Calculated properties

Cu3Ni3Sn2 [No. 6], +1.2% biaxial strain in the (010) plane by DFT (PBEsol) => volume per atom 13 A^3/atom
LaMnSb2 [No. 129] by PET-OMat-S (machine-learned potential) => VRH shear modulus G 33.92 GPa, isotropic Young's modulus in the Voigt–Reuss–Hill (VRH) scheme 82.00 GPa, VRH Poisson's ratio 0.209, longitudinal acoustic velocity (polycrystalline average) 3.640 km/s, transverse sound velocity vt of the polycrystalline aggregate 2.208 km/s, θD from the mean sound velocity 244.9 K
YPd5Al4 [P4/mmm], +0.75% uniaxial strain along [100] by DFT (PBEsol) (remark: doubtful: the k-mesh, or the interpolation on it, may be too coarse) => E(ε) − E(0) 0.334 meV per atom, longitudinal stress in uniaxial tension (+) or compression (−) 0.798 GPa
hcp nickel by PET-OMat-S (machine-learned potential) => lowest optical-branch frequency at the BZ center (negative for an imaginary mode) 130.8 cm⁻¹
IBrCl2 [No. 2] by r2SCAN+D3(BJ) => K0 10 GPa
PtCo3 [Pm-3m] by DFT-LDA => net magnetization 1.3 μB/atom
SO2Cl2 [Fdd2], at 1 GPa by r2SCAN+D3(BJ) (remark: doubtful: it relaxed to a cell whose proportions differ from the given one's by over 8%) => electron effective mass m* 1.22 m_0
AlB2-type tantalum diboride by SevenNet-0 (machine-learned potential) => volume per atom 9 A^3/atom; vs experiment: volume 8.98 Å³/atom (diffraction)
Pt8Al [No. 139], -1% uniaxial strain along [001] by MEAM (force field) => E(ε) − E(0) 0.693 meV per atom, longitudinal stress in uniaxial tension (+) or compression (−) -1.474 GPa
HfTi3Si2C6 [No. 156] by rMS-RPBEl (remark: doubtful: it includes the strain energy of another functional's geometry) => formation energy from the elements -0.1 eV/atom
COTe [No. 160] by QSGW => calculated smallest direct gap 6.539 eV
CaMgPF [No. 129] by SCAN+rVV10 (remark: doubtful) => orientationally averaged effective hole mass (harmonic average) 0.682 m_0